Q: What does r²SCAN+rVV10 give for Tl4RaSe7 (space group Cmm2) (no spin)?
A: The volume is 31 Å³/atom.

Q: What does HSE give for Fe2O3 (ferric oxide) (space group C2/m)?
A: The volume is 11 Å³/atom.
In experiments on Fe2O3 (R-3c), the volume is 10.06 Å³/atom (diffraction).

Q: What does r²SCAN+rVV10 give for Mg6Li4Rb4CsH7F14 (space group Cmmm)?
A: The volume is 12 Å³/atom.

Q: What does r²SCAN give for CuPtZr2Hf2 (space group P4/mmm)?
A: The volume is 19 Å³/atom.

Task: estimate the HSE result for TaBa2O4 (space group I4/mmm).
Answer: volume 16 Å³/atom

Task: estimate the r²SCAN+rVV10 result for ZnCdMgAs2 (space group I41/acd).
Answer: volume 23 Å³/atom

Q: What does r²SCANh give for WZrO5 (space group P-1)?
A: The volume is 12 Å³/atom.

Q: What does r²SCAN give for SnRb4O4 (space group P212121)?
A: The volume is 23 Å³/atom.
Measurements on SnRb4O4 (P-1) find a volume of 22.45 Å³/atom (293 K, diffraction).

Task: estimate the r²SCAN result for Hf6Sr2BaN9 (space group P-3m1).
Answer: volume 14 Å³/atom

Task: estimate the HSE06+D3 result for Nb2S3 (space group R-3m).
Answer: volume 17 Å³/atom

Q: What does r²SCAN give for Hf3C2Cl2 (space group R-3m)?
A: The volume is 17 Å³/atom.

Task: estimate the r²SCAN+rVV10 result for W6B2Se6S9 (space group P31m).
Answer: volume 19 Å³/atom